Calculated properties

- Al2 Ir1 Mn1 (P4/mmm): DFT (PBEsol) bulk modulus B 204 GPa
- Cd3 Pb3 S1 Te5 (Pmmm): DFT (PBE) formation energy -0.3 eV/atom
- Al2 Mo1 (P4/mmm): EAM (force field) (remark: without LO-TO splitting) maximum zone-center phonon frequency (no LO-TO splitting) 257 cm^-1
- Al3 N4 Y1 (C2/m): GLLB-SC calculated E_g^dir 3.628 eV
- cristobalite-type BPO4 (I-4), -0.5% uniaxial strain along [100]: DFT (PBE) (remark: doubtful) direction-averaged hole mass m_h (harmonic mean) 3.836 m_e
- alpha-AuO₂F₆, P = 4 GPa: r2SCAN+rVV10 (remark: doubtful: the average over energy may be far from the value at the Fermi level itself, and can even change the other way) density of states within about 0.2 eV of the Fermi energy 0.703 states/eV per atom
- M'-YTaO₄ (P2/c): DFT (PBE) Y-site bond length averaged over the 6 nearest neighbours 2.327 Å
- InGaAlP3 (Imm2), +3% biaxial strain in the (001) plane, other dimensions held: MACE-MPA-0 (machine-learned potential) strain energy 21.95 meV/atom, average in-plane stress (tensile positive) 4.814 GPa
- Mo2 N3 W1 (P3̄m1): r2SCAN meta-GGA mean atomic volume 10 Å³/atom
- C1 N2 Nb1 Ta2 (Pm), +0.75% uniaxial strain parallel to [010]: MACE-MPA-0 (machine-learned potential) mean atomic volume 12 Å³/atom
- rock-salt ScN (Fm3̄m): vdW-DF-cx mean atomic volume 11 Å³/atom [experiment: volume = 10.94 Å³/atom (diffraction)]
- Ba2 O6 Sn1 Ti1 (Amm2), +1.6% uniaxial strain parallel to [100]: rigid-ion Morse (force field) (remark: doubtful) mean atomic volume 14 Å³/atom
- Cd2 Te3 Zn1 (Imm2), +1.5% uniaxial strain parallel to [001]: bond-order (force field) (remark: without LO-TO splitting) maximum zone-center phonon frequency (no LO-TO splitting) 231 cm^-1
- ordered Si₀.₇₅Sn₀.₂₅ (P4̄m2), (001) plane strained biaxially by +0.8%: DFT-LDA (remark: without LO-TO splitting) maximum zone-center phonon frequency (no LO-TO splitting) 452 cm^-1
- h-BN (P6₃/mmc), (0001) plane strained biaxially by -3%: r2SCAN+rVV10 calculated bandgap 4.4 eV [experiment: unstrained BN (hexagonal, P63/mmc): band gap = 6.4 eV (approximate)]
- rhombohedral KNbO₃, (0001) plane strained biaxially by -1%: HSE06 hybrid DFT calculated bandgap 3.9 eV
- Ag3 Cu2 Ni1 Pb2 (Amm2): DFT (PBEsol) formation energy 0.2 eV/atom
- B7 C1 Cr1 Mn1 (Pm): DFT-LDA net magnetization 0.0 μB/atom
- InGa3S4 (P3m1), +2% biaxial strain in the (0001) plane: vdW-DF-cx electron band mass 0.17 m_e
- Ag1 O6 Sc1 Ti2 (I4̄2m): r2SCAN meta-GGA (remark: doubtful) electron band mass 1.50 m_e
- monoclinic HfO₂, (001) plane strained biaxially by +3%: r2SCAN meta-GGA electron band mass 1.47 m_e
- Mg1 O4 Sn1 Zn2 (P4̄2m): DFT (PBE) (remark: doubtful) electron band mass 0.43 m_e
- O8 Ta1 Ti2 V1 (Pmmm): SCAN (remark: doubtful: it includes the strain energy of another functional's geometry) formation energy -3.1 eV/atom
- SrTiO3 (Amm2), -0.8% uniaxial strain along [100]: PET-MAD-S 1.6 (machine-learned potential) strain energy 0.654 meV/atom, uniaxial stress σ (positive in tension) -2.197 GPa